## K2SeBr3Cl3 (R-3m), 2 + 2 superlattice
r²SCAN results
average volume per atom: 29.8 A^3/atom

## Fe4CoNiPt2 (Pmmm), 1 + 1 superlattice
SevenNet-l3i5 (machine-learned potential) results
ΔHf: -0.21 eV/atom

## ordered SnPbSeTe0.5S0.5 (P4/mmm), 2 + 2 superlattice
GGA-PBE results
average volume per atom: 29.5 A^3/atom

## CrPI, sheet, two layers, turned 180°, P over a hollow
rSCAN results
magnetic moment per atom: 0.67 Bohr magnetons per atom

## ordered TaMo0.5W0.5N2 (P-6m2), 2 + 2 superlattice
LDA results
electronic DOS in a window of about ±0.4 eV centered on the Fermi energy: 0.399 states/eV per atom

## TeO3 (R-3c)
GGA-PBEsol results
cell parameter a: 4.965 Å
c: 13.13 Å
ρ: 6.241 g/cc
nearest-neighbor distance averaged over all atoms: 1.934 Å
average nearest-neighbor distance around Te (CN = 6): 1.934 Å
experiment: a = 4.9, c = 13.02 Å (powder X-ray diffraction), density = 5.07 g/cm³

## Pd2SiGe (P21/c), 2 + 2 superlattice
GGA-PBE results
electronic DOS in a window of about ±0.4 eV centered on the Fermi energy: 0.275 states/eV per atom

## ordered Zr0.5Ti0.5N (P-6m2), 1 + 1 superlattice
GGA-PBE results
ρ: 6.369 g/cc
nearest-neighbor distance averaged over all atoms: 2.199 Å
cell parameter a: 3.077 Å
c: 5.313 Å
average nearest-neighbor distance around Zr (CN = 6): 2.258 Å
average nearest-neighbor distance around Ti (CN = 6): 2.179 Å

## NbNI, sheet
LDA results
remark: doubtful: it includes the strain energy of another functional's geometry
ΔHf: -0.61 eV/atom

## Bi2MnTe4, sheet, two layers, parallel, Te over Te
LDA results
magnetic moment per atom: 0.71 Bohr magnetons per atom

## NbVAsP (Imm2)
PET-OMAD-S (machine-learned potential) results
K0: 166 GPa

## PtPdTe2Se2 (P2/m), 1 + 1 superlattice
GGA-PBEsol results
ρ: 8.989 g/cc
nearest-neighbor distance averaged over all atoms: 2.571 Å
cell parameter a: 5.007 Å
cell length b: 3.911 Å
c: 6.747 Å
conventional unit cell angle β: 91.95 °

## Y2TaNbO8 (P2), 1 + 1 superlattice
RPBE results
harmonic mean of the directional hole effective masses: 1.832 m0

## AgNaCl2 (P4/mmm), 1 + 1 superlattice
BLYP results
remark: doubtful
harmonic mean of the directional hole effective masses: 0.803 m0

## GeSb2Se4, sheet
r2SCAN+rVV10 results
remark: doubtful
electron affinity (EA): 4.72 eV

## ordered InP0.5Sb0.25As0.25 (P-4m2), 2 + 2 superlattice
GGA-PBEsol results
average volume per atom: 28.3 A^3/atom

## Ta2LaCeSe2 (P4mm)
MS2 results
ΔHf: -0.61 eV/atom

## A15 Nb3Ga (Pm-3n)
PW91 results
electronic DOS in a window of about ±0.4 eV centered on the Fermi energy: 1.306 states/eV per atom

## GaTe, sheet
HSE06@PBE results
computed lowest direct bandgap: 2.662 eV

## ZnGeAsP (I212121), 1 + 1 superlattice
r²SCAN results
average nearest-neighbor distance around As (CN = 4): 2.431 Å

## PtNiCo2Fe2 (P4mm), 1 + 1 superlattice
MACE-MPA-0 (machine-learned potential) results
modulus of rigidity (Hill average): 75.03 GPa
polycrystalline Young's modulus (Hill): 198.6 GPa

## WSSe, sheet
HSE06@PBE results
remark: doubtful
electron affinity (EA): 2.90 eV

## ordered In0.5Ga0.5Te, sheet, two layers, parallel, Te over Te
PBE+D3(BJ) results
cell parameter a: 4.174 Å
nearest-neighbor distance averaged over all atoms: 2.690 Å
geometric thickness (center to center of the outermost atoms): 14.72 Å
centre-to-centre interlayer spacing: 9.391 Å

## In2AlGaO6 (P-3m1), 2 + 2 superlattice
SevenNet-l3i5+D3(BJ) (machine-learned potential) results
ΔHf: -2.07 eV/atom

## Th2SiGeTe2 (P4/mmm), 1 + 1 superlattice
SevenNet-0 (machine-learned potential) results
K0: 73 GPa

## WSeTe, sheet, two layers, turned 180°, Te over a hollow
rev-vdW-DF2 results
remark: doubtful
IP: 5.51 eV

## BeSiCS, sheet, two layers, turned 180°, S over C
r²SCAN results
remark: doubtful
workfunction: 4.99 eV

## MoTe2, sheet, two layers, parallel, Te over Te
HSE06 results
electron affinity (EA): 3.60 eV

## chlorargyrite (AgCl)
GGA-PBE results
harmonic mean of the directional hole effective masses: 0.708 m0

## CdCl2, sheet, two layers, turned 180°, Cl over Cl
PBE+D3(BJ) results
binding energy per unit area between the two layers: 0.121 J m⁻²

## ordered Al0.5In0.5BN2 (P3m1), 2 + 2 superlattice
MACE-MPA-0 (machine-learned potential) results
ΔHf: -0.40 eV/atom

## AgAuNbTaSc2 (Cm), 2 + 2 superlattice
GGA-PBE results
electronic DOS in a window of about ±0.4 eV centered on the Fermi energy: 0.747 states/eV per atom